Ca7Rh20B14 (Fmmm): calculated and measured properties

### Volume
| source | value | notes |
|---|---|---|
| experiment | 13.16 Å³/atom | diffraction |
| r2SCAN meta-GGA | 13.16 Å³/atom | calculated |